DFT results

BiTaSe$_4$ (bismuth tantalum selenide) (No. 88) by HISS+SOC => volume 27.5 Å³/atom
MgCd$_3$S$_2$Se$_2$ (No. 160), +2% biaxial (0001) strain at constant perpendicular cell length by DSH => theoretical band gap 1.29 eV
cubic magnesium dioxide by optB88-vdW => theoretical smallest direct gap 3.892 eV; vs measured: MgO2 (Pa-3): optical gap 4.41 eV (nanostructure, UV-Vis absorption)
La2SnTe (R-3m) by GGA-PBEsol => density 6.473 g/cm³, mean distance to the nearest neighbour 3.212 Å, lattice constant a 4.563 Å, lattice constant c 22.37 Å, mean distance from the Sn site to its 6 nearest neighbours 3.197 Å
TaZr$_3$ intermetallic (No. 25) by WC => density of states within about 0.2 eV of the Fermi level 1.142 states/eV per atom, mean Fermi velocity 3.406 10⁵ m/s
Ti$_2$WPt intermetallic (No. 225) by r²SCAN => energy of formation -0.57 eV/atom
H2InI5 (P1) by r2SCAN+D4 => energy of formation -0.50 eV/atom
ordered Mg$_{0.25}$Cd$_{1.75}$C (No. 215) by r²SCAN (remark: doubtful: the cell and its end members may not have kept one structure) => energy of mixing from Mg2C and Cd2C in the Fm-3m structure -4.360 meV/atom
Li2CuPS4 (I-4) by PET-OMAD-S (machine-learned potential) => bulk modulus 47 GPa
Sn$_4$Ge$_7$Pb (No. 156) by PET-OMat-S (machine-learned potential) => volume 29.7 Å³/atom
Li2AlGaI8 (C2), +1.5% uniaxial strain along [001], other dimensions held by GGA-PBEsol => energy relative to the unstrained cell 0.234 meV/atom, uniaxial stress, positive in tension 0.125 GPa
B2Al4P5As (P3m1), +1.5% biaxial strain in the (0001) plane by AM05 => energy relative to the unstrained cell 4.521 meV/atom, mean in-plane stress, positive in tension 2.665 GPa
Y$_4$Au$_3$Cd intermetallic (No. 123) by GGA-PBEsol => volume 23.0 Å³/atom
CsAuS$_3$ (cesium gold sulfide) (No. 15) by RPA@r2SCAN => energy of formation -0.62 eV/atom
Sn$_3$Se$_4$Te$_2$ (No. 164), uniaxial [11$\bar{2}$0] strain of +1.6%, laterally clamped by r2SCAN+D3(BJ)+SOC => density of states within about 0.2 eV of the Fermi level 0.139 states/eV per atom
MgRuGa intermetallic (No. 47), ε$_{biax}$ = +1.6% in the (100) plane by GGA-PBEsol => theoretical band gap 0.00 eV
BN (Fmm2), +4.5% shear strain between [001] and [100] by LDA (remark: without LO-TO splitting) => top optical phonon 1404 cm-1; vs measured: unstrained BN (hexagonal, AA' stacking, P63/mmc): highest zone-centre phonon 1366 cm⁻¹ (Raman spectroscopy)
Pd$_4$PtAg$_4$ intermetallic (No. 139), -1% [001] uniaxial strain by GGA-PBEsol => density of states within about 0.2 eV of the Fermi level 0.520 states/eV per atom, energy relative to the unstrained cell 0.338 meV/atom, uniaxial stress, positive in tension -0.743 GPa
LuAgSSe (R-3m), -1.5% biaxial strain in the (11-20) plane by GGA-PBEsol => energy relative to the unstrained cell 2.004 meV/atom, mean in-plane stress, positive in tension -0.996 GPa
Cs$_2$Al$_2$P$_2$S (No. 12) by GGA-PBEsol => energy of formation -0.82 eV/atom
Hf$_2$SnS$_4$TeSe (No. 8) by LDA (remark: doubtful: it includes the strain energy of another functional's geometry) => energy of mixing from Hf2SnS4Se2 and Hf2SnS4Te2 in the Cm structure -8.604 meV/atom
ScAuO$_2$ (scandium gold oxide) (No. 194) by PBEsol+U => theoretical band gap 1.87 eV
beta-elemental tin (No. 141), +1.5% [110] uniaxial strain by GGA-PBEsol => electron-phonon coupling constant λ 0.781, electrons' mean free path at 300 K 8.905 nm; vs measured: unstrained Sn (I41/amd): electron–phonon coupling constant 0.6 (by McMillan's formula, inverted McMillan formula from Tc and the Debye temperature)
In$_4$BiSb$_2$Se (No. 121), ε$_{biax}$ = +2% in the (100) plane by GGA-PBEsol => volume 35.7 Å³/atom
CuPd (P-6m2) by HSE06 => density of states within about 0.2 eV of the Fermi level 0.314 states/eV per atom, mean Fermi velocity 9.787 10⁵ m/s
TaMoPt2 (Cmmm) by r2SCAN+SOC (remark: doubtful: it includes the strain energy of another functional's geometry) => energy of formation -0.49 eV/atom
Ca2La2CuAgP4 (Cm) by HSE12 => theoretical band gap 1.05 eV
InGa$_3$PSb$_2$As (No. 25), -2% [001] uniaxial strain by LDA (remark: without LO-TO splitting) => top optical phonon 318 cm-1
Sr$_2$PdPtH$_8$ (strontium palladium platinum hydride) (No. 12) by GGA-PBEsol => volume 11.8 Å³/atom
titanium(IV) telluride (No. 186) by HSE06+D3(BJ) => theoretical band gap 0.00 eV; vs measured: TiTe2 (P-3m1): band gap 0 eV (metallic, no gap)
In$_2$B$_3$P$_4$As (No. 160) by WC => density of states within about 0.2 eV of the Fermi level 0.192 states/eV per atom
Ga$_2$Al$_2$PAs$_3$ (No. 8) by GGA-PBEsol => theoretical band gap 0.90 eV